BaHfO₆PbSr [F4̄3m]
functional: DFT (PBEsol)
mean electron mass: 0.32 m_e

HfN₄TiV₂ [P2/m], ε_biax = +2% in the (001) plane
functional: DFT (PBEsol)
lattice constant a: 5.231 Å
lattice constant b: 3.065 Å
lattice constant c: 5.134 Å
density: 8.271 g/cm³
mean distance to the nearest neighbour: 2.106 Å
shortest distance from V to its first shell of neighbours: 2.080 Å

TiMo [R-3m]
functional: DFT (PBEsol)
density of states within about 0.2 eV of the Fermi level: 1.238 states/eV per atom
mean Fermi velocity: 4.202 10⁵ m/s

MoSe₂Te₂W [P2₁/m], ε_biax = +0.8% in the (001) plane
functional: PBE+D3(BJ)
longest distance from Se to its first shell of neighbours: 2.681 Å
strain normal to the (001) plane: -1.112 %

CoRu₃ [Immm]
functional: PET-OMat-S (machine-learned potential)
volume: 13.3 Å³/atom

SnGeTe2 [Pm], +3% biaxial strain in the (001) plane, other dimensions held
functional: DFT (PBE)
energy relative to the unstrained cell: 13.04 meV/atom
mean in-plane stress, positive in tension: 2.059 GPa

molybdenum mononitride [P6₃mc]
functional: rVV10
volume: 12.2 Å³/atom

IrO₄Ti [Cmmm]
functional: PW91
volume: 10.8 Å³/atom

AgAu₃Cd₃Co [P4mm]
functional: PET-OMat-S (machine-learned potential)
volume: 18.1 Å³/atom

CdH₂O₂, isolated sheet
functional: DFT (r2SCAN)
remark: doubtful
hole mass (harmonic mean over directions): 1.315 m_e

zincblende cadmium(II) telluride [F4̄3m]
functional: DFT (r2SCAN)
volume: 35.0 Å³/atom
experiment: volume 34.01 Å³/atom (diffraction)

Al₂AsB₃N₆ [Amm2]
functional: PBE+D3(BJ)
density: 3.092 g/cm³
mean distance to the nearest neighbour: 1.575 Å
lattice constant a: 6.190 Å
lattice constant b: 2.780 Å
lattice constant c: 15.31 Å
mean distance from the As site to its 3 nearest neighbours: 1.808 Å

PtAl2 [I4/mmm], -3% biaxial strain in the (001) plane, other dimensions held
functional: DFT (r2SCAN)
remark: without LO-TO splitting
top optical phonon: 459 cm-1

Cd3Ga2SnO8 [Cm], +2.4% biaxial strain in the (001) plane
functional: DFT-LDA
mean electron mass: 0.15 m_e

ordered Si₀.₅Sn₀.₅ [P6₃mc], -1% [11̄00] uniaxial strain
functional: GFN1-xTB (tight binding)
lowest optical phonon at the zone centre (negative if imaginary): 24.61 cm⁻¹

Co₂Fe₅Ni₂Pd [P4/mmm], at 2 GPa
functional: vdW-DF-cx
net moment: 1.87 μB/atom

β-NiZn [Pm3̄m]
functional: optB86b-vdW
calculated band gap: 0.00 eV

cubic Laves phase Al₂Lu
functional: DFT (r2SCAN)
density of states within about 0.2 eV of the Fermi level: 0.542 states/eV per atom

ScCo3B2 [P6/mmm], +0.75% biaxial strain in the (11-20) plane
functional: PET-MAD-S 1.6 (machine-learned potential)
volume: 10.1 Å³/atom
experiment: unstrained ScCo3B2 (P6/mmm): volume 10.23 Å³/atom (diffraction)

O₄SiW [I4₁md]
functional: MACE-MPA-0 (machine-learned potential)
shear modulus (Hill average): 75.86 GPa
Young's modulus (Hill average): 203.2 GPa
elastic constant C11: 382.5 GPa
elastic constant C12: 43.14 GPa
elastic constant C13: 149.2 GPa
elastic constant C33: 514.8 GPa

HLiO₆V₂ [R3], at 1.5 GPa
functional: hybrid DFT (HSE06)
calculated smallest direct gap: 3.656 eV

AuCuHg2Si2 [F222]
functional: AM05
remark: doubtful: it includes the strain energy of another functional's geometry
energy of formation: 0.23 eV/atom

AlCMn₃ [Pm3̄m]
functional: RPBE
net moment: 0.79 μB/atom
experiment: saturation moment per atom 0.75 μB (cubic perovskite)

Hf₂N₅Nb₂V [I4/mmm]
functional: PET-OMat-S (machine-learned potential)
volume: 11.0 Å³/atom

Si₄TiV [Amm2]
functional: DFT (PBE)
volume: 13.7 Å³/atom

Al₂CuRu [P4/mmm]
functional: DFT (PBE)
lattice constant a: 3.069 Å
lattice constant c: 5.722 Å
density: 6.736 g/cm³
mean distance to the nearest neighbour: 2.586 Å
shortest distance from Al to its first shell of neighbours: 2.573 Å
longest distance from Al to its first shell of neighbours: 3.069 Å

AgOSbSe [P3m1]
functional: DFT (PBE)
density of states within about 0.4 eV of the Fermi level: 0.343 states/eV per atom

CoCu [P4/nmm]
functional: PET-OMat-S (machine-learned potential)
shear modulus (Hill average): 68.36 GPa
Young's modulus (Hill average): 179.8 GPa
elastic constant C11: 276.6 GPa
elastic constant C12: 75.63 GPa
elastic constant C13: 137.6 GPa
elastic constant C33: 204.9 GPa

Ag₂GeMgS₄ [Fmm2]
functional: MACE-MPA-0+D3(BJ) (machine-learned potential)
energy relative to the I-4 order: 19.50 meV/atom

ordered Mg₀.₈Zn₀.₂Se [I4/m]
functional: DFT (PBE)
volume: 20.6 Å³/atom

beta-silver(I) telluride [P2₁/c]
functional: DFT (r2SCAN)
volume: 23.0 Å³/atom
experiment: volume 22.56 Å³/atom (297 K, diffraction)

lithium indate [P4/nmm]
functional: SevenNet-0+D3(BJ) (machine-learned potential)
remark: without LO-TO splitting
top optical phonon: 692 cm-1